Crystal, Space group, Case, Method, Result, experiment
V₂ReO₆, "P4₂/mnm, no. 136", -, r2SCAN+U, density 6.82 g/cm³; energy above competing phases 8 meV/atom; states at Fermi level 0.41 per eV per atom, -
SrTi(PO₄)₂, "C2/m, no. 12", -, DFT (r2SCAN), formation energy -3.0 eV/atom, -
Li₂SrSiS₄, "I4̄2m, no. 121", -, DFT (r2SCAN), volume 20 Å³/atom, -
Ag₂OsNbO₆, "C2, no. 5", -, DFT (r2SCAN), largest atomic moment 1.31 μB; magnetisation 0.00 T; lead of parallel spins over the best other order -42 meV per magnetic atom, -
Rb4HfSiS6, Cm, no spin, r2SCAN+rVV10, density 3.31 g/cm³; cohesive energy 4.25 eV/atom, -
Pu₃Hf₆C₅, "R3̄m, no. 166", -, DFT (PBE), formation energy -0.6 eV/atom, -
Rb2TiBr6, Fm-3m, -, DFT (PBE), volume 35 Å³/atom, -
Cs₂FeSbSe₅, "C2/m, no. 12", -, r2SCAN+rVV10, volume 35 Å³/atom, -
silver iodide (AgI), "P3₁21, no. 152", -, r2SCAN+rVV10, theoretical least direct gap 1.65 eV, AgI (P63mc): band gap 2.8 eV
BiCuPdO₄, "C2/c, no. 15", -, r2SCAN+rVV10, volume 12 Å³/atom, -
CaAuIn, "Pnma, no. 62", -, DFT (PBE), volume 25 Å³/atom, volume 23.72 Å³/atom (diffraction)
Sr₅Fe₆O₁₈, "P6̄m2, no. 187", -, DFT (r2SCAN), largest atomic moment 3.54 μB; magnetisation 0.00 T; lead of parallel spins over the best other order -13 meV per magnetic atom, -
ZrNi4Si2, P42/mnm, no spin, DFT (r2SCAN), volume 12 Å³/atom, -
Sr₂Rh₄H₁₃, "F4̄3m, no. 216", -, DFT (r2SCAN), formation energy -0.3 eV/atom, -
EuMg₂As₂, "P3̄m1, no. 164", -, DFT (r2SCAN), density 4.80 g/cm³; energy above competing phases -131 meV/atom; cohesive energy 3.42 eV/atom; states at Fermi level 0.09 per eV per atom, -
HfMnRh₂, "Fm3̄m, no. 225", no spin, DFT (r2SCAN), formation energy 0.0 eV/atom, -
thallium tin triiodide (TlSnI₃), "Cmcm, no. 63", -, hybrid DFT (HSE06), theoretical band gap 2.1 eV, -
Mn2SiO4, Fd-3m, -, r2SCAN+U, largest atomic moment 4.22 μB; magnetisation 0.00 T; lead of parallel spins over the best other order -76 meV per magnetic atom, "Mn2SiO4 (tephroite, Pnma): ordered moment 4.33 μB (single crystal, for Mn, 20 K, M2 site, antiferromagnetic component, in applied magnetic field, polarized neutron diffraction)"
CaZnGe, P63/mmc, -, DFT (r2SCAN), density 4.56 g/cm³; energy above competing phases -71 meV/atom; cohesive energy 3.10 eV/atom; states at Fermi level 0.10 per eV per atom, -
ZrNiC₂, "P4/nmm, no. 129", -, DFT (r2SCAN), volume 10 Å³/atom, -
Cs₂Pd, "P6₃/mmc, no. 194", -, DFT (PBE), density 4.65 g/cm³; cohesive energy 1.62 eV/atom, -
Ca₁₄Fe₄O₁₉, "C2/m, no. 12", -, r2SCAN+U, density 3.65 g/cm³; energy above competing phases 34 meV/atom, -
Rb2LuMnO4, P-1, -, r2SCAN+U+rVV10, density 6.46 g/cm³; energy above competing phases 81 meV/atom, -
ordered Ba₀.₅Sr₀.₅ZrO₃, "Imm2, no. 44", -, DFT (r2SCAN), net magnetic moment 0.0 μB/atom, -